| Crystal | Space group | Case | Theory | Result | measured |
|---|---|---|---|---|---|
| chalcopyrite GaCuSe2 | - | +0.8% isotropic strain within the (001) plane | PBEsol | lattice parameter a 5.620 Å; cell parameter along the c axis 10.97 Å; volumetric mass density 5.582 g cm⁻³; average nearest-neighbor distance ⟨d_NN⟩ 2.403 Å; minimum distance from Ga to its nearest neighbors 2.438 Å; longest center-to-vertex distance in the Ga coordination polyhedron 2.438 Å | unstrained GaCuSe2 (I-42d): a = 5.618 Å; unstrained GaCuSe2 (chalcopyrite, I-42d): density = 5.57 g/cm³ (298 K) |
| Hf5Ta3Si8 | Pmm2, No. 25 | - | PBE | formation energy -0.36 eV/atom | - |